Calculations on SnTa₂O₆ (#162) with r²SCAN+rVV10 yield a density ρ of 7.66 g/cm^3, a signed distance to the hull of all other phases (positive above) of 104 meV/atom and a cohesion energy of 6.78 eV per atom.
Calculations on Be3PdTe4 (P42/mmc) with r²SCAN+rVV10 yield a modulus of elasticity in shear of 21 GPa and a Young modulus of 57 GPa.
With r2SCAN, we obtain for Bi₁₂WMo₃Te₂O₃₆ (#1) a density ρ of 8.61 g/cm^3, a signed distance to the hull of all other phases (positive above) of 16 meV/atom and a cohesion energy of 4.53 eV per atom.
With HSE06, we obtain for Mg2HgCdS4 (I-42m) (temperature: 300) a c-axis lattice thermal conductivity at 300 K from the Boltzmann transport equation with HSE06 of 3.00 W/m·K.
Calculations on VO(SO₄) (#5) with r²SCAN+U yield a formation energy from the elements of -1.91 eV per atom. In experiments on VO(SO4) (phase not stated), the formation enthalpy is -312.5 kcal/mol (298 K).
With r2SCAN, we obtain for Zr₃TiNb₂N (#227) a net spin moment of 0.20 Bohr magnetons per atom.
With HSE06 with spin-orbit coupling where it matters, averaged at 300 K, over all directions, we obtain for Al₂SiSe (#122) an average hole effective mass (HSE06) of 0.61 mₑ.
With r2SCAN, we obtain for the Co₃PtGa₄(201) surface (#123) a workfunction of 4.84 eV.
With r2SCAN, we obtain for Ac₂Te₃S₂ (#5) a net spin moment of 0.00 Bohr magnetons per atom.
With an independent-particle absorption spectrum (r²SCAN, shifted to HSE06's gap), we obtain for Ba₄BiZr₂SbO₁₂ (#146) a calculated absorption onset offset E_onset − Eg of 0.06 eV, an optical anisotropy Δn (589 nm) of 0.020 and a refractive index at a wavelength of 589 nm of 2.15.
Calculations on Sc₈MoB₁₂O₃ (#164) with r2SCAN yield a K0 of 205 GPa.
Calculations on Sn₃Ge₅Si₂O₂₀ (#35) with r2SCAN yield a net spin moment of 0.00 Bohr magnetons per atom.
Calculations on Ca₃Mg₂O₂N₂ (#166) (temperature: 300, grain: 20) with Boltzmann equation in PET-MAD, on a structure that the potential relaxed and DFT didn't yield a direction-averaged κL for 20 nm grains at 300 K from the phonon BTE with an MLIP of 5.42 W/m·K.
Calculations on Zn4Si8O17(BO3)2 (P1) with r2SCAN yield a K0 of 30 GPa.
Calculations on KNaAl₂Bi₂Sb₆ (#31) with HSE06 yield a calculated direct gap Eg^dir of 0.66 eV.
Calculations on hafnon (HfSiO₄) (temperature: 300) with r2SCAN yield a r2SCAN Boltzmann-transport lattice thermal conductivity κl along the best-conducting direction at 300 K of 22.25 W/m·K, an isotopically pure average lattice thermal conductivity at 300 K (r2SCAN, BTE) of 20.45 W/m·K, a relative weight of four-phonon processes in the scattering of heat-conducting phonons at 300 K (r2SCAN Boltzmann transport) of 3.2 %, a phonon mean free path at 50% cumulative lattice thermal conductivity at 300 K (BTE, r2SCAN) of 88.5 nm, a lattice thermal conductivity along the a axis at 300 K from the Boltzmann transport equation with r2SCAN of 19.35 W/m·K and a b-axis κl at T = 300 K obtained by solving the BTE with the r²SCAN functional of 19.35 W/m·K. In experiments on it, the thermal conductivity is 11 W/(m K) (polycrystal, 295 K).
With vdW-DF3-opt2, we obtain for ZrMo₂O₈ (#12) a net spin moment of 0.00 Bohr magnetons per atom.
With r²SCAN+U, we obtain for TiVO3 (Pna21) a maximum on-site magnetic moment of 2.10 Bohr magnetons, a μ_0M_s of 0.00 T and a magnetic energy difference ΔE = E_other − EFM (lowest-energy other order) of -115 meV per magnetic atom.
With r2SCAN, we obtain for Y₂Bi₄O₈Te (#123) a modulus of elasticity in shear of 30 GPa and a Young modulus of 78 GPa.
Calculations on TiNbB₄ (#191) (spin-orbit: if heavy) with linear response in r²SCAN yield a r2SCAN electron-phonon coupling constant λ including any spin-orbit correction of 0.31.
With perturbation theory (r²SCAN), we obtain for Ag₃Sn₂Ge₃P₆ (#217) (temperature: 600, bands: hse06, carriers: holes, doping: 19) an ε∞ (AMSET input) of 21.7.
With Boltzmann equation in PET-MAD, on a structure that the potential relaxed and DFT didn't, we obtain for In₂AsP (#115) (temperature: 300) an average κL at 300 K (MLIP, BTE) of 38.35 W/m·K, a lattice contribution to the thermal conductivity at 300 K, maximum over all directions (Boltzmann transport, machine-learnt potential) of 39.26 W/m·K, a lattice thermal conductivity along the least conductive direction at 300 K (BTE, machine-learned potential) of 36.52 W/m·K, a κL anisotropy (max/min) at 300 K from the phonon BTE with an ML potential of 1.07, a mean lattice contribution to the thermal conductivity at 300 K with all elements monoisotopic (Boltzmann equation, machine-learnt potential) of 38.42 W/m·K and an average phonon broadening relative to mode frequency at 300 K from the BTE with a machine-learning force field of 0.98 %.
With r²SCAN+U, we obtain for Cu₅V₂O₈ (#81) a volume of 12.2 Å³ per atom.
Calculations on anti-bixbyite Cd₃N₂ (no spin) with HSE06 yield a density ρ of 7.61 g/cm^3. In the lab, Cd3N2 (Ia-3) shows a density of 7.67 g/cm³.
With r2SCAN, we obtain for NaCa₃Gd₄Ti₃Ta₄NbO₂₈ (#1) a volume of 12.5 Å³ per atom.
Calculations on the (001) surface of Sc4AlP5 (I4/m) with r2SCAN yield a surface energy of 0.74 J/m^2.
With HSE06, we obtain for CsSiI₃ (#160) a calculated direct gap Eg^dir of 0.71 eV and a calculated Eg^SOC of 0.68 eV.
With r²SCAN+rVV10, we obtain for Sb₃O₃(BO₃) (#4) a volume of 16.0 Å³ per atom.
Calculations on Ba₃Si₆O₆(CN₂)₃N₄ (#1) with PBE0 yield a calculated direct gap Eg^dir of 6.55 eV and a density ρ of 3.35 g/cm^3.
With r²SCAN+rVV10, we obtain for the In₃AsSe₃(201) surface (#8) a surface energy of 0.55 J/m^2.
With HSEsol, we obtain for RbAgCu₂Cl₄ (#23) a calculated direct gap Eg^dir of 4.19 eV, a calculated Eg^SOC of 3.35 eV, a density ρ of 3.70 g/cm^3 and a signed distance to the hull of all other phases (positive above) of 11 meV/atom.
With r2SCAN, we obtain for TlCuZn₂O₄ (#121) a density ρ of 7.24 g/cm^3, a cohesion energy of 3.55 eV per atom and a DOS at EF of 0.332 per eV per atom.